Compound & Symmetry & Functional & Result & expt. \\
\hline
rock-salt LiBr & Fm$\bar{3}$m & r²SCAN & cell volume per atom 21 Å^3/atom & volume = 20.81 Å³/atom (diffraction) \\
In$_7$Pt$_2$Nd(103) & I4/mmm & r²SCAN+rVV10 & surface formation energy 1.2 J m⁻² & - \\
SnTe & Cmcm & r²SCAN+rVV10 & shear elastic modulus 19 GPa; E 47 GPa & SnTe (Fm-3m): shear modulus = 20.8 GPa (isotropic average of measured elastic constants), Young's modulus = 51.2 GPa (ultrasonic pulse echo) \\
KMgBO3 & P213 & r²SCAN & shear elastic modulus 26 GPa; E 69 GPa & - \\